First-principles data

Na₅LuW₄O₁₆ (#12), temperature: 300 | PET-MAD, anharmonic (SCPH), static frequency at 300 K, on a structure that the potential relaxed and DFT didn't | static frequency of the lowest Γ-point optical phonon at 300 K from SCPH with a machine-learned potential 44 cm⁻¹
Zn(OH)2 (P-3m1) | the Bethe-Salpeter equation (on r2SCAN's bands) | lowest singlet exciton binding energy from the Bethe–Salpeter equation 0.521 eV | energy of the first bright exciton relative to the lowest singlet exciton 419 meV | E(S1) − E(T1) 62.4 meV
Na₃BN₂ (#12) | r2SCAN+rVV10 | average volume per atom 13.6 Å3/atom; vs measured: Na3BN2 (P21/c): volume 13.87 Å³/atom (diffraction)
ZrWRe₂ (#225) | r²SCAN | solar absorption efficiency of a flat surface 38 % | −Re(ε)/Im(ε) at a wavelength of 633 nm 0.13 | reflectivity at 633 nm 65 % | visible light transmittance of a film 10 nm thick 14 % | polarization contrast in reflectance at 633 nm 0 points | average interband ε2 from 800 to 2500 nm 45.0